Calculated properties

Sr2Ca2Mg2P2BiSb (space group Cm) / HSE06 hybrid DFT / polycrystalline longitudinal sound velocity 4.372 km s⁻¹ / transverse elastic wave velocity in the polycrystal 2.572 km s⁻¹ / Debye characteristic temperature from elastic data 276.2 K
Ti5Ga (space group Cmmm), +3% uniaxial strain along [001], other dimensions held / r2SCAN meta-GGA (remark: without LO-TO splitting) / highest Γ-point phonon frequency 253 1/cm
RuTaWV (space group F-43m) / MS2 / ΔEf -0.07 eV atom⁻¹
Pt3Mo (space group Pmmn), biaxially strained by -1.6% in the (100) plane / DFT (PBEsol) / lowest optical phonon frequency at Γ (imaginary shown as negative) 94.51 1/cm
Sr4GeTeI2 (space group P2/m), [100] axis strained uniaxially by -3% / DFT (PBEsol) (remark: doubtful: the gap is so narrow that the bands may be crossed or inverted) / calculated electronic band gap 0.04 eV
PbP2O6 (space group C2/m) / PBEsol+U / hole eff. mass (directional harmonic avg.) 1.587 m_0
Pd3Zn (space group Pm-3m), -1.5% biaxial strain in the (001) plane / r2SCAN meta-GGA / crystallographic density Dx 11.07 g/cm3 / average nearest-neighbour interatomic distance 2.697 Å / minimum first-shell coordination distance d_min of Zn 2.697 Å / d_max from Zn to its first coordination shell 2.752 Å / strain perpendicular to the (001) plane 2.475 %
beta-SrCN2 (space group R-3m), at 6 GPa / DFT (PBEsol) / calculated electronic band gap 3.36 eV
ZrHfO (space group P3m1) / r2SCAN meta-GGA / lattice constant a 3.237 Å / lattice constant c 5.185 Å / crystallographic density Dx 10.08 g/cm3 / average nearest-neighbour interatomic distance 2.309 Å
InLuSe2 (space group R-3m) / M06-SX / calculated minimum direct energy gap 1.996 eV
Al3Nb (space group P4/mmm) / AM05 / density of states N(E) averaged over approximately EF ± 0.2 eV 0.438 states/eV per atom / ⟨vF⟩ 5.821 10⁵ m/s
SnHf2SSe5 (space group P3m1) / vdW-DF2 / ΔEf -1.04 eV atom⁻¹
2H-WSe2 (space group P63/mmc), +4.5% shear strain between [11-20] and [0001] / rVV10 (remark: without LO-TO splitting) / highest Γ-point phonon frequency 290 1/cm [experiment: unstrained WSe2 (P63/mmc): highest zone-centre phonon = 310 cm⁻¹ (resonant Raman scattering)]
AlScPAs (space group Cc) / HSE06 hybrid DFT / ΔEf -0.85 eV atom⁻¹
NaAlSnTeSe3 (space group P1), at 2 GPa / r2SCAN meta-GGA / cell volume per atom 28.9 Å3/atom
CoSb3 (space group Im-3), at 1 GPa / r2SCAN+rVV10 / cell volume per atom 22.7 Å3/atom [experiment: CoSb3 (Im-3) at ambient pressure: volume = 23.05 Å³/atom (diffraction)]